Calculated properties

Calculations on C12H10Cl2CdN2O4 (P-1) with SevenNet-l3i5+D3(BJ) (machine-learned potential) yield a bulk modulus K of 20 GPa.
With HSE06 hybrid DFT, we obtain for KBe2F5 (C2) (ε = +1% along [001], all other strain components zero) a mean nearest-neighbour distance of 1.676 Å, a shortest bond length from F to its first coordination sphere of 1.492 Å and a d_max from F to its first coordination shell of 1.573 Å.
With GGA-PBEsol, we obtain for Na2ZnSiSe4 (I-4) a mean atomic volume of 25.1 Å3/atom.
Calculations on CaF2-type iron disilicide with r2SCAN meta-GGA yield a mean atomic volume of 12.7 Å3/atom. As measured, FeSi2 (P4/mmm) has a volume of 12.88 Å³/atom (diffraction).
Calculations on TiTaCo6 (Fm-3m) with DFT-LDA yield an electronic DOS in a window of about ±0.2 eV centered on the Fermi energy of 1.126 states/eV per atom.
With r2SCAN meta-GGA, we obtain for SrCaS4 (C2/m) a mean atomic volume of 25.2 Å3/atom.
With GGA-PBEsol, we obtain for ZnAt2 (I-42d) a formation energy from the elements of -0.56 eV per atom.
Calculations on TiFe2Zn (P4/mmm) (in the unit cell of TiFe2Cd) with WC (remark: doubtful) yield a net spin moment of 0.85 μB/atom.